Calculated properties

SiO2 (C2221, no. 20), (110) slab, 13.1 Å film
functional: HSE06@PBE
calculated Eg: 3.99 eV
measured: bulk SiO2 (α-quartz, P3121): band gap 8.9 eV

YAuSe2 (P3m1, no. 156)
functional: DFT-PBE
calculated Eg: 0.00 eV

2H-SnS2 (P-3m1, no. 164), nanosheet, 2 layers
functional: PBE0@PBE
calculated Eg: 3.00 eV
measured: SnS2 (P-3m1): band gap 2.27 eV (monolayer)

Al3Ga2As5 (Cm, no. 8), (11-20) slab, 4.0 Å film
functional: DFT-HSE06
calculated Eg: 2.52 eV

GaPO4 (I-4, no. 82)
functional: DFT-PBE
calculated Eg: 4.86 eV
measured: GaPO4 (P3121): band gap 7.1 eV

HfWO4 (Pmn21), (100) surface, 4.5 Å film
functional: DFT-r2SCAN
remark: doubtful: the gap is so narrow that the bands may be crossed or inverted
calculated Eg: 0.11 eV

GeO2 (C2221, no. 20), (110) slab, 13.2 Å film
functional: DFT-PBE
calculated Eg: 0.69 eV
measured: bulk GeO2 (rutile, P42/mnm): band gap 4.68 eV (10 K, optical absorption)

ZrGeSi (Fdd2), (010) surface, 6.8 Å film
functional: DFT-PBE
calculated Eg: 0.00 eV

AlScO3 (R3c, no. 161)
functional: DFT-PBE
calculated Eg: 4.73 eV

rock-salt PbSe (Fm-3m, no. 225), (001) slab, 9.4 Å film
functional: rSCAN
calculated Eg: 1.04 eV
measured: bulk PbSe (halite, Fm-3m): band gap 0.26 eV (298 K)

InScN2, thin (010)-oriented layer, about 9 Å thick, with Al for the outermost Sc
functional: DFT-PBE
calculated Eg: 0.81 eV

HfO2 (P42/nmc), (100) surface, 10.8 Å film
functional: HSE06@PBE
calculated Eg: 5.61 eV
measured: HfO2 (phase not stated): band gap 6.0 eV (gate oxide)

InGaN2 (R-3m, no. 166), (10-10) slab, 5.4 Å film
functional: DFT-HSE06
calculated Eg: 0.25 eV
measured: In0.5Ga0.5N (alloy, wurtzite, P63mc): band gap 1.75 eV (film, 295 K, optical absorption)

VTi2HfO8 (Cm, no. 8)
functional: B3LYP
calculated Eg: 3.04 eV

3R-MoTe2
functional: HSE06@PBE
calculated Eg: 1.11 eV
measured: MoTe2 (P63/mmc): band gap 0.94 eV (room-temperature photoluminescence)

Li2GeO3 (Cmc21), (110) surface, 9.5 Å film
functional: HSE06@PBE
calculated Eg: 5.26 eV
measured: bulk Li2GeO3 (Cmc21): optical gap 6.0 eV

HfTiGe2 (Amm2)
functional: r2SCAN+rVV10
calculated Eg: 0.00 eV

greenockite (CdS), (10-10) slab, 14.5 Å film
functional: PBE0@PBE
calculated Eg: 2.94 eV
measured: bulk CdS (wurtzite, P63mc): band gap 2.5 eV (bulk)

Ta2NbW3C5 (P1)
functional: DFT-r2SCAN
calculated Eg: 0.00 eV

In6Te3Se2S (Cm, no. 8)
functional: DFT-HSE06
calculated Eg: 1.13 eV

KMgBi, (100) film, about 7 Å thick (on the ordered crystal's own axes)
functional: PW91
calculated Eg: 0.39 eV

BiSb (R3m, no. 160), (11-20) slab, 11.1 Å film
functional: DFT-PBE
remark: doubtful: the gap is so narrow that the bands may be crossed or inverted
calculated Eg: 0.12 eV

defect stannite ZnIn2Se4 (I-42m)
functional: HSE06@PBE
calculated Eg: 1.68 eV
measured: ZnIn2Se4 (I-42m): band gap 1.82 eV (film, 293 K, optical absorption)

Ge2SSe (Pmc21, no. 26), nanosheet, 2 layers
functional: DFT (LDA)
calculated Eg: 1.21 eV
measured: bulk Ge2SSe (alloy, Pnma): band gap 1.28 eV (optical absorption)